Within r2SCAN+rVV10, one H2 molecule in densified vitreous SiO2 (most stable site in a single supercell, center 2.99 Å from the nearest unperturbed host atom, shortest guest–host distance d(H–O) = 2.69 Å, static) (remark: the glass is a bond-switching model) is found to have a highest harmonic frequency of the guest (host atoms fixed) of 4350 cm-1, a 2nd largest harmonic wavenumber of the guest species with the host immobilized of 280 cm-1, a harmonic wavenumber ν̃ of the 3rd highest guest mode in a rigid glass matrix of 250 cm-1, a guest harm. vib. freq. (4th highest, glass fixed) of 140 cm-1 and a guest harm. vib. freq. (5th highest, glass fixed) of 120 cm-1. gaseous Si(OEt)⁻ (triplet, anion of: ethoxosilicon) was studied in B2GP-PLYP-D3(BJ)//ωB97X-D3(BJ) (remark: the singlet is spin-contaminated, so the true gap is probably about twice this), where its ΔE(triplet → singlet) excluding zero-point energy equals 0.17 eV. aluminum-doped ZrO2, monoclinic P21/c polymorph, 6.25% cation-site substitution, 1.56% of O sites vacant as compensation (cell and ions relaxed to zero stress, single Zr30Al2O63 SQS cell) was studied in HSE06 on r2SCAN+rVV10 geometries (remark: not checked against measurements), where its calculated energy gap (counting any defect levels) equals 5.21 eV. An O atom (bonded to 3 In and 1 Ga at 1.88 to 2.28 Å) in amorphous multicomponent oxide with In, Ga and Zn cations in a mole ratio of 3:1:2 (defect-free, melt-quenched sample 4) was studied in HSE06 on r2SCAN geometries (remark: such values missed their lab check; a learned potential made the glass), where its ¹⁷O quadrupole coupling constant (C_Q) equals 3.68 MHz. the gas-phase dissociative ionization e⁻ + Co(CO)3(NO) → Co(CO)3⁺ + NO + 2 e⁻ was studied in B2GP-PLYP-D3(BJ)//ωB97X-D3(BJ) (remark: not checked against measurements), where its thermochemical threshold Eth(0 K) equals 8.84 eV. the elementary step CH3CNHCH2* + * → CH3CNHCH* + H* on Ru(0001) was studied in harmonic transition-state theory on r2SCAN+rVV10//rev-vdW-DF2 (remark: the same calculation in rev-vdW-DF2 missed its lab check on barriers), where its log10 of the forward rate constant in s⁻¹ at 200 °C equals 9.9, its log10 of the forward rate constant in s⁻¹ at 300 °C equals 10.6, its log10 of the forward rate constant in s⁻¹ at 400 °C equals 11.1 and its log10 of the reverse rate constant in s⁻¹ at 300 °C, per site at unit coverages equals 7.4. H2O2-mediated oxidation of the silicon model compound Si(SiH3)2(OH)–H at the Si–H bond in aqueous solution (extra explicit H2O: 3, etchant: 1 M, path: alternative to the lowest found, mechanism: one-step oxidation) was studied in ωB97M-V/C-PCM//B3LYP-D4 (remark: this method missed its lab check; probably too high, as this functional overestimates saddles with a long O-O bond), where its ΔG‡(25 °C, largest rise from reactants or any earlier minimum) equals 166.8 kJ/mol. Gd,Sc-codoped m-ZrO2 (P21/c), 3.12% Gd and 3.12% Sc per cation site, compensating V_O on 1.56% of O sites (cell and ions relaxed to zero stress, single Zr30GdScO63 SQS cell) was studied in r2SCAN+rVV10, where its β angle equals 99.1 deg and its cell volume normalised by the number of cation sites equals 35.21 Å^3. an added Cu atom in a-La2Hf2O7 (q = +1 e, Fermi level in mid-gap, arithmetic mean over the global-minimum sites of the cells) was studied in PBEsol on r2SCAN geometries (remark: not checked against measurements; a learned potential made the glass), where its heat of solution relative to bulk Cu equals 0.88 eV and its solution energy relative to a free Cu atom equals -3.19 eV. the N dopant at the O site of amorphous Ga-Zn-O with cation ratio Ga:Zn = 2:1 (Ga–O bond distances of 1.86, 1.92 and 2.02 Å at this oxygen site before the defect is introduced) was studied in HISS (remark: a learned potential made the glass; not checked against measurements, and a related check on crystals missed; one site in one model), where its ΔE_rxn of O vacancy filling (½N2 reference, charge 0 → -1, EF = EC, negative when favored) equals -1.51 eV and its ΔE_rxn of O vacancy filling (½N2 reference, charge +2 → -1, EF = EC, negative when favored) equals -2.55 eV. rock salt Al0.83Sc0.17N with compensating vacancies on 4.17% of the cation sites and compensating vacancies on 4.17% of the N sites (cell and ions relaxed to zero stress, single Al38Sc8N46 SQS cell) was studied in r2SCAN+rVV10, where its effective coordination number around Al equals 5.6, its mean Al bond length equals 2.029 Å, its effective coordination number around Sc equals 5.6, its mean Sc bond length equals 2.133 Å, its effective coordination number around N equals 5.6 and its mean N bond length equals 2.044 Å. C in place of O in the a-HfO2 stack between W(110) electrodes, with an added 6.2 O/nm² (1.0 angstrom from the electrode's outer atomic plane at interface no. 1, bonding partners 1 Hf and 2 W, 8.8×10¹³ per square centimetre) was studied in r2SCAN meta-GGA (remark: one site in one model), where its defect-induced gain in Bader electrons of the electrode equals -0.46, its shortest bond length of the C atom, to W equals 2.02 Å and its Bader charge on C equals -1.61 e. An In atom (bonded to 6 O; 2.74 Å from the defect) at interstitial H (charge -1; as a hydroxyl; nearest metals In at 2.5 Å, In at 2.6 Å, In at 2.7 Å, Zn at 2.8 Å and In at 2.8 Å) in amorphous multicomponent oxide with In, Ga and Zn cations in a mole ratio of 3:1:1 was studied in r2SCAN meta-GGA (remark: such values missed their lab check, which had only other elements; a learned potential made the glass; metals trap two of the electrons, and in HSE06 such forms are almost never as stable as charge +1; includes a lasting rearrangement of the glass), where its quadrupole coupling constant C_Q of ¹¹⁵In equals 125 MHz and its asymmetry parameter of the nuclear quadrupole interaction equals 0.81. the gas-phase reaction La(NiPr2)3 → La(NHiPr)(NiPr2)2 + propene was studied in ωB97M(2)//PBE0-D3(BJ) (remark: not checked against measurements), where its ΔH_298K for the reaction equals 82.2 kJ/mol. Within HSE06 hybrid DFT, interstitial O2 in an amorphous In–Ga–Zn oxide with atomic ratio In:Ga:Zn = 2:1:1 (at a site beside a void where it rests at charge 0 as a triplet O2 molecule, with O bonded to no metal, and O bonded to Zn at 2.38 Å, In at 2.63 Å, Fermi level at the conduction band minimum, against O2 gas) (remark: a learned potential made the glass; not checked against measurements, and a related check on crystals missed; without dispersion; one site in one model) is found to have an E_f (q = 0) of 1.30 eV, an E_f (q = -1) of 0.72 eV and an E_f (q = -2) of -0.10 eV. Cleavage along a (111) plane doped with Pb at Si sites in Si in No. 227 (Pb areal density 1.95 nm⁻², i.e. 1 per 4 in-plane primitive cells, uncharged cell, interlayer spacing 2.36 Å at the cut) was studied in r2SCAN+rVV10 on r2SCAN geometries (remark: not checked against measurements), where its change in rigid work of separation per Pb atom relative to the pure crystal equals -0.64 eV, its critical stress σc for rigid cleavage, estimated at the r²SCAN peak-stress opening equals 21.3 GPa and its estimated change in peak cohesive stress (σ_max − σ_max,pure)/σ_max,pure at the r2SCAN peak-traction opening equals -6.4 %. Within rev-vdW-DF2, atomic F on the Mo(110) surface (1.8 F atoms/nm², most stable site) is found to have a signed vertical distance of F above the clean slab's top atoms of 1.50 Å, a F–Mo NN distance of 2.16 Å and a F Bader charge of -0.73 e. Within scalar-relativistic CCSD(T), an isolated neutral Xe–Pb atom pair (zero of energy at infinitely separated atoms, lowest electronic state obtained) (remark: not checked against measurements; lacks spin-orbit coupling, which matters here) is found to have a potential energy of interaction with the atoms 2 Å apart of 10.45 eV, a potential energy of interaction with the atoms 2.2 Å apart of 5.240 eV, a potential energy of interaction with the atoms 2.4 Å apart of 2.538 eV, a potential energy of interaction with the atoms 2.6 Å apart of 1.147 eV, a potential energy of interaction with the atoms 2.8 Å apart of 0.450 eV and a potential energy of interaction with the atoms 3 Å apart of 0.117 eV. Within HSE06 ΔSCF on r2SCAN+rVV10 geometries, a C atom (in CH3; bonded to 3 H, and to Ga of the surface) of reacted SiMe3Cl (split into C2H6ClSi (on Ga and N) and CH3 (on Ga)) on GaN(10-10) (clean surface) (adsorbed at a surface density of 1.01 × 10¹⁴ per cm²) (remark: not checked against measurements; other products may be lower) is found to have a C 1s binding energy shift relative to C bonded to 3 H and one Si in gas-phase SiMe3Cl of -1.73 eV. Within r2SCAN meta-GGA, MoPt in No. 51 (lattice parameters b < a < c) is found to have an a-axis lattice constant of 4.476 Å, a b lattice parameter of 2.730 Å and a c lattice constant of 4.952 Å. When MoPt (Pmma) is measured, a = 4.475, b = 2.729, c = 4.914 Å (on the paper's own axes). Within r2SCAN meta-GGA, an O atom (bonded to 2 In and 1 Ga; 3.54 Å from the defect) at an O vacancy holding one H (charge +1; as H on metal; the missing O was bonded to 2 In and 1 Zn; nearest metals In at 2.0 Å, In at 2.2 Å, Zn at 2.6 Å, Ga at 3.4 Å and Ga at 3.6 Å) in amorphous form of InGaZnO4 (remark: such values missed their lab check; a learned potential made the glass; includes a lasting rearrangement of the glass) is found to have a ¹⁷O quadrupole coupling constant (C_Q) of 5.62 MHz and an asymmetry parameter of the nuclear quadrupole interaction of 0.71. Within rev-vdW-DF2, the reaction Si(CH3)3(OC(CF3)(CHC(CF3)(O)))* → hfac* + Si(CH3)3* on Ir(111) (hfac: hexafluoroacetylacetonate) is found to have a dTS(Si-O), breaking bond of 2.16 Å, a transition-state imaginary-mode wavenumber with immobile slab atoms, sign dropped of 160 cm-1, a q_ads(TS), net Bader charge of -0.68 e and a zero-point energy contribution to the forward activation barrier of -0.02 eV. Within LC-ωPBE-D3(BJ)/SMD//B3LYP-D4, the aqueous cleavage of the In-O bond of In(OH)2(H2O)-OZn(OH)(H2O)2 (a cluster model of an oxide of In, Ga, Zn or Sn, such as IGZO or ITO) by H2O2 (keeping its O-O bond) (3 further explicit waters, etchant at 1 mol/L, a path on which the metal first binds the new group) (remark: this method missed its lab check; includes the metal's uptake of water; the metal may hold too few waters; forms with a further bridge, which can be much lower, were left out) is found to have a free energy of intermediate 3 with respect to the isolated reactants at 25 °C (bond not yet cleaved, metal bearing a new group other than water) of 25.3 kJ/mol, a G_rel of the 4th TS (In–O bond-breaking step, 25 °C, separated reactants as reference) of 37.3 kJ/mol and a free energy of the product complex with respect to the isolated reactants at 25 °C of 22.7 kJ/mol. One N2 molecule in amorphous hydrogenated silicon carbonitride (a-SiCN:H) containing 39 at.% hydrogen (Si36N22C28H54 model) (lowest-energy solute site in one amorphous cell, centred 2.2 Å from the nearest atom of the solute-free host, minimum solute–host separation r(N–H) = 2.47 Å) was studied in r2SCAN+rVV10 (remark: not checked against measurements; the glass is a bond-switching model), where its insertion energy (from the gas phase, negative when bound) equals -0.11 eV and its vibrational zero-point contribution to the solution energy E_sol equals 0.03 eV.